{"compound": "HgZnSe2", "space_group": "P63mc", "method": "LDA", "volume [Å³/atom]": 24.8}
{"compound": "Ta₄MoWCo₂", "space_group": "P4/mmm", "system": "+0.75% isotropic strain within the (110) plane", "method": "EAM (force field)", "volume [Å³/atom]": 15.9}
{"compound": "Sr2HfSnO6", "space_group": "P4/mbm", "method": "r2SCAN", "volume [Å³/atom]": 13.5}
{"compound": "β-germanium(II) telluride", "lab value": "volume = 27.27 Å³/atom (diffraction)", "method": "r2SCAN", "volume [Å³/atom]": 26.6}
{"compound": "GaAl₂BAs₄", "space_group": "Cm", "system": "uniaxial strain ε = +2.4% along [100]", "method": "r2SCAN", "volume [Å³/atom]": 20.7}
{"compound": "TaVMoC₂", "space_group": "R3m", "system": "uniaxial strain ε = +1.5% along [11̄00]", "method": "r2SCAN", "volume [Å³/atom]": 11.6}
{"compound": "PdPtSi", "space_group": "P6̄2m", "method": "PBE", "volume [Å³/atom]": 14.8}
{"compound": "LiFeP2O7", "space_group": "P21", "lab value": "volume = 11.51 Å³/atom (diffraction)", "method": "PBE", "remark": "not the ground state", "volume [Å³/atom]": 12.3}
{"compound": "h-magnesium monoxide", "lab value": "MgO (Fm-3m): volume = 9.33 Å³/atom (diffraction)", "method": "PW91", "volume [Å³/atom]": 11.6}
{"compound": "Ge₂Sc₂STe₄", "space_group": "Cm", "method": "PET-OMat-S (machine-learned potential)", "volume [Å³/atom]": 27.8}
{"compound": "Fe₇Co₅Ni₂", "space_group": "P2/m", "system": "+1% isotropic strain within the (001) plane", "method": "PBEsol", "volume [Å³/atom]": 11.1}
{"compound": "BaCd₂P₂", "space_group": "P3̄m1", "method": "LDA", "volume [Å³/atom]": 24.0}